Calculated properties

rVV10 gives PtHf3Se8 (space group P-3m1) (-1.6% (0001) biaxial strain) an energy relative to the unstrained structure of 5.604 meV/atom and an average of the two in-plane principal stresses (tension taken as positive) of -2.298 GPa.
BEEF-vdW gives Cu8Ag (space group I4/mmm) (+0.8% (001) biaxial strain) a theoretical band gap of 0.0 eV.
DFT-PBEsol predicts that Y5Ge (space group C2/m) has a theoretical band gap of 0.0 eV.
As measured, Si (diamond cubic, Fd-3m) at ambient pressure has a thermal conductivity of 150 W/(m K) (300 K). PET-OMat-S (machine-learned potential) gives silicon (space group C2/m) (under 1 GPa) an isotropic average of the lattice thermal conductivity tensor at 300 K of 57.34 W m-1 K-1 and a direction-averaged lattice contribution to the thermal conductivity at 300 K with every element isotopically pure of 59.33 W m-1 K-1.
In the lab, unstrained CV2 (Pbcn) shows a volume of 10.99 Å³/atom (diffraction). DFT (r2SCAN) predicts that CV2 (space group P-3m1) (+1.2% uniaxial strain parallel to [11-20]) has a volume of 11 Å³/atom.
PET-MAD-S 1.6 (machine-learned potential) predicts that Au4Zn3Ca (space group P4/mmm) has a formation energy of -0.4 eV atom⁻¹.
r2SCAN+rVV10 gives GeSn2S6 (space group R-3) (remark: doubtful: it includes the strain energy of another functional's geometry) a formation energy of -0.5 eV atom⁻¹.
DFT-PBEsol predicts that K3ClBr2 (space group P-3m1) has a volume of 33 Å³/atom.